{"compound": "K3B6O10Cl", "space_group": "R3m", "method": "HSE06 hybrid DFT", "computed direct band gap [eV]": 6.93}
{"compound": "KAgBi2S4", "space_group": "Cmc21", "method": "HSE06 hybrid DFT", "computed direct band gap [eV]": 1.66}
{"compound": "antiperovskite Sr3SbN", "measured": "band gap 1.15 eV (powder, diffuse reflectance)", "method": "HSE06 hybrid DFT", "computed direct band gap [eV]": 0.95}
{"compound": "tetragonal AuCsCl3 perovskite", "method": "HSE06 hybrid DFT", "computed direct band gap [eV]": 1.00}
{"compound": "GeBr2", "space_group": "P-3m1", "method": "r2SCAN meta-GGA", "computed direct band gap [eV]": 2.62}
{"compound": "Sc2TeO6", "space_group": "P-31m", "method": "HSE06 hybrid DFT", "computed direct band gap [eV]": 4.19, "mass density [g/cc]": 5.16, "E_hull (compound itself excluded from the hull) [meV/atom]": 154}
{"compound": "brannerite-type V2ZnO6", "measured": "smallest direct gap 2.6 eV (powder, diffuse reflectance)", "method": "HSE06 hybrid DFT", "computed direct band gap [eV]": 3.85}
{"compound": "CsTaO2F2", "space_group": "P-62m", "method": "HSE06 hybrid DFT", "computed direct band gap [eV]": 5.55}
{"compound": "Ti2RbSbO6", "space_group": "Amm2", "method": "DFT-LDA", "computed direct band gap [eV]": 2.57}
{"compound": "ZnAg2TeI2", "space_group": "P3m1", "method": "r2SCAN+rVV10", "computed direct band gap [eV]": 1.59}
{"compound": "NbZr2O2N3", "space_group": "Cmcm", "method": "HSE06 hybrid DFT", "computed direct band gap [eV]": 2.44}
{"compound": "AlNaSi2S6", "space_group": "Cc", "method": "r2SCAN meta-GGA", "computed direct band gap [eV]": 3.34}
{"compound": "Li2InBTe4", "space_group": "I-4", "method": "HSE06 hybrid DFT", "computed direct band gap [eV]": 2.65}
{"compound": "LiAlC", "space_group": "Pnma", "method": "HSE06 hybrid DFT", "computed direct band gap [eV]": 1.66}
{"compound": "Hg2P3Cl", "space_group": "C2/c", "method": "HSE06 hybrid DFT", "computed direct band gap [eV]": 2.30, "mass density [g/cc]": 6.56}
{"compound": "AgNaTe", "space_group": "P4/nmm", "method": "HSE06 hybrid DFT", "computed direct band gap [eV]": 1.27}
{"compound": "V2Nb2SrO11", "space_group": "Cm", "measured": "band gap 2.01 eV (powder, UV-vis diffuse reflectance)", "method": "HSE06 hybrid DFT", "computed direct band gap [eV]": 3.70}
{"compound": "cubic CdSe", "space_group": "F-43m", "measured": "band gap 1.7 eV (zincblende, 300 K)", "method": "HSE06 hybrid DFT", "computed direct band gap [eV]": 1.51}
{"compound": "spinel CdY2S4", "method": "HSE06 hybrid DFT", "computed direct band gap [eV]": 2.10}
{"compound": "Y4PbGe3O14", "space_group": "R-3m", "method": "r2SCAN meta-GGA", "computed direct band gap [eV]": 2.89}
{"compound": "La3Cu3P4", "space_group": "I-43d", "method": "HSE06 hybrid DFT", "computed direct band gap [eV]": 1.00}
{"compound": "SnCl3", "space_group": "P312", "method": "r2SCAN meta-GGA", "computed direct band gap [eV]": 2.61}
{"compound": "RbSbS2", "space_group": "P-1", "method": "HSE06 hybrid DFT", "computed direct band gap [eV]": 2.73}
{"compound": "HgI", "space_group": "R3m", "measured": "HgI (tetragonal, I4/mmm): density 7.7 g/cm³", "method": "HSE06+D3", "computed direct band gap [eV]": 1.70, "mass density [g/cc]": 7.65, "E_hull (compound itself excluded from the hull) [meV/atom]": 40}